According to r2SCAN, RuAl3Ta4 (Im-3m, no. 229) has a volume of 16.2 Å³ per atom.

At the PET-OMat-S (machine-learned potential) level, NbNO (I4_1md, no. 109) (+1% uniaxial strain along [110]) shows a volume of 13.7 Å³ per atom. Measurements on unstrained NbNO (P21/c) find a volume of 10.65 Å³/atom (diffraction).

At the PBEsol level, KNaTaNbO6 (Pmmm) (-0.8% biaxial strain in the (100) plane) shows a volume of 12.3 Å³ per atom.

At the PET-OMAD-S (machine-learned potential) level, MoPAs (Cmc2_1, no. 36) shows a volume of 15.5 Å³ per atom.

At the LDA level, Y2InGaS6 (P-6m2) shows a volume of 22.7 Å³ per atom.

According to PET-OMat-S (machine-learned potential), Si5GeP8 (Pm) has a volume of 20.7 Å³ per atom.

According to MACE-MPA-0 (machine-learned potential), Cd2InN (Cmcm) has a volume of 20.1 Å³ per atom.

According to rev-vdW-DF2, SnZrS3Se (P3m1, no. 156) has a volume of 23.6 Å³ per atom.

According to PET-OMat-S+D3(BJ) (machine-learned potential), W2GaCuO8 (P2, no. 3) has a volume of 11.0 Å³ per atom.

According to SevenNet-l3i5 (machine-learned potential), Pt2Si (Pnma) has a volume of 15.1 Å³ per atom. In experiments on Pt2Si (I4/mmm), the volume is 15.49 Å³/atom (diffraction).

At the PBEsol+D3(BJ) level, SrAgSeF (P4/nmm) shows a volume of 18.6 Å³ per atom.

According to CHGNet 0.3.0 (machine-learned potential), rhombohedral aluminum carbide (R-3m, no. 166) (+3% biaxial strain in the (0001) plane) has a volume of 12.1 Å³ per atom. In experiments on unstrained Al4C3 (R-3m), the volume is 11.42 Å³/atom (diffraction).